Simulation summary

[HSE] orthorhombic BaYCuS₃ in Cmcm: computed bandgap = 2.15 eV
[r²SCAN+U] tetragonal SrV₄O₉ in P4/n: computed bandgap = 2.34 eV
[HSE] Li3LaBi2 in P-3m1 (remark: without spin-orbit coupling): computed bandgap = 0.32 eV
[DD-r²SCANH with spin-orbit coupling] tetragonal ordered Mg₀.₅Cd₀.₅Te in P-4m2: computed bandgap = 2.60 eV
[GW (G₀W₀@r²SCAN)] orthorhombic Mg₇SiN₆ in Ibam: computed bandgap = 3.36 eV
[HSE] La3CuCl3 in I4132: computed bandgap = 0.00 eV
[HSE] rhombohedral ZnIn₂SnO₆ in R3: computed bandgap = 2.97 eV
[HSE] orthorhombic ZnAlON in Pmc2₁: computed bandgap = 3.43 eV
[HSE] tetragonal CuIn₂AsS₂ in I-4m2: computed bandgap = 0.67 eV
[r²SCAN] monoclinic TiVMoSe₄ in Cm: computed bandgap = 0.00 eV
[HSE] SrAlTaO5 in C2/c: computed bandgap = 5.56 eV
[HSE] tetragonal Ga₂SnTe in P-4m2: computed bandgap = 0.37 eV
[HSE] monoclinic Na₃WN₃ in Cc: computed bandgap = 2.85 eV
[evGW0] orthorhombic BaSrMgAs₂ in Cmc2₁: computed bandgap = 1.97 eV
[DD-r²SCANH with spin-orbit coupling] monoclinic CsNaZnTe₂ in C2/c: computed bandgap = 3.30 eV
[r²SCAN0] hexagonal Y₂O₂S in P-3m1: computed bandgap = 5.10 eV [experimental value: band gap = 4.8 eV]